{"formula": "InAlSe3", "sg": "R3c", "case": "on the lattice of InAlS3", "xc": "HSE06", "calculated E_g (direct) [eV]": 2.525}
{"formula": "AuInSn", "sg": "P42/mmc", "xc": "PET-MAD-S 1.6 (machine-learned potential)", "c44 [GPa]": 8.58, "ν (Hill average)": 0.422, "polycrystalline longitudinal sound velocity [km/s]": 2.835, "isotropic aggregate V_S [km/s]": 1.044, "Debye characteristic temperature from elastic data [K]": 121.3}
{"formula": "K2Li4BiSb", "sg": "Pmm2", "case": "-2.25% uniaxial strain along [001], other dimensions held", "xc": "PBEsol", "minimum optical phonon frequency ω_min at the Γ point (imaginary modes negative) [cm⁻¹]": 63.91}
{"formula": "Sn2CuIn", "sg": "P4/mmm", "xc": "PBEsol", "c33 [GPa]": 62.69, "c44 [GPa]": 10.40, "ν (Hill average)": 0.466}
{"formula": "W4SeTe7", "sg": "Cm", "case": "-0.8% uniaxial strain along [001]", "xc": "r²SCAN+rVV10", "a-axis length [Å]": 28.95, "lattice parameter b [Å]": 3.512, "c [Å]": 6.025, "density [g/cm3]": 9.463, "avg. NN distance r_NN [Å]": 2.671, "minimum first-shell distance around Te [Å]": 2.710}
{"formula": "VPb2I6", "sg": "C2/m", "case": "on the lattice of VSn2I6", "xc": "r2SCAN", "largest on-site spin moment [Bohr magnetons]": 2.663}
{"formula": "TiRhAl2", "sg": "I4/mmm", "case": "at 4.5 GPa", "xc": "LDA", "magnetic moment [μB/atom]": 0.32}
{"formula": "TiGaSi", "sg": "Cmcm", "case": "at 9 GPa", "xc": "PBEsol", "minimum optical phonon frequency ω_min at the Γ point (imaginary modes negative) [cm⁻¹]": 125.6}
{"formula": "In2Ga3N5", "sg": "I-4m2", "xc": "r2SCAN", "volume per atom [Å3/atom]": 12.9}
{"formula": "In2IClBr4", "sg": "P1", "xc": "HSE06+D3", "density [g/cm3]": 4.385, "avg. NN distance r_NN [Å]": 2.662, "a-axis length [Å]": 6.722, "lattice parameter b [Å]": 6.847, "c [Å]": 7.024, "average distance from Cl to its 2 nearest neighbors [Å]": 2.566}
{"formula": "zirconium germanate", "sg": "I-4m2", "xc": "rigid-ion Morse (force field)", "remark": "doubtful: it relaxed to a cell whose proportions differ from the given one's by over 8%", "minimum optical phonon frequency ω_min at the Γ point (imaginary modes negative) [cm⁻¹]": 162.7}
{"formula": "La4Pt2Si5Ge", "sg": "Fmm2", "xc": "PET-OMat-S (machine-learned potential)", "volume per atom [Å3/atom]": 22.3}
{"formula": "Ga2InNAs2", "sg": "Cm", "xc": "r2SCAN", "mean density of states in a window of roughly ±0.4 eV centred on E_F [states/eV per atom]": 0.056, "highest Γ-point phonon frequency of the simulation cell [cm⁻¹]": 565.7}
{"formula": "Pt2Mo-type VNi2", "sg": "Immm", "case": "-2.4% biaxial strain in the (001) plane", "xc": "HSE12", "minimum optical phonon frequency ω_min at the Γ point (imaginary modes negative) [cm⁻¹]": 198.7}
{"formula": "InGaSe2", "sg": "P3m1", "case": "at 1 GPa", "xc": "HSE06+D3", "calculated E_gap [eV]": 1.28}
{"formula": "A15 niobium-tin", "case": "+2% uniaxial strain along [111], other dimensions held", "measured": "unstrained Nb3Sn (A15, Pm-3n): band gap 0 eV (a metal, no gap)", "xc": "LDA", "calculated E_gap [eV]": 0.00}
{"formula": "HgAlGaSe2", "sg": "C2/m", "xc": "evGW@r²SCAN", "calculated E_gap [eV]": 2.18}
{"formula": "Fe6CoNi2Si3", "sg": "Imm2", "xc": "HSE12", "remark": "doubtful: the reference from which the result counts may be unsound", "mixing enthalpy with respect to F-43m Fe2CoSi and F-43m Fe2NiSi [meV atom⁻¹]": 14.60}
{"formula": "CaMnCr4Se8", "sg": "F-43m", "xc": "HLE16", "largest on-site spin moment [Bohr magnetons]": 4.522}
{"formula": "beta-molybdenum digermanide", "case": "+0.8% uniaxial strain along [001]", "xc": "PBEsol", "minimum optical phonon frequency ω_min at the Γ point (imaginary modes negative) [cm⁻¹]": 192.7}
{"formula": "Ni3Al2Bi", "sg": "P-6m2", "xc": "HISS", "volume per atom [Å3/atom]": 15.3}
{"formula": "rock-salt strontium oxide", "sg": "Fm-3m", "case": "+1.2% biaxial strain in the (110) plane", "measured": "unstrained SrO (Fm-3m): volume 17.01 Å³/atom (diffraction)", "xc": "WC", "volume per atom [Å3/atom]": 17.1}
{"formula": "BiAlO3", "sg": "Cm", "xc": "HSE06", "calculated E_gap [eV]": 3.33}
{"formula": "AgCuAl6", "sg": "P4/mmm", "xc": "r2SCAN", "basal-plane resistivity due to electron-phonon scattering at 300 K [micro-ohm cm]": 6.376, "c-axis electron-phonon resistivity at 300 K [micro-ohm cm]": 5.653, "electron-phonon coupling constant λ": 0.499, "electron MFP at 300 K [nm]": 11.55}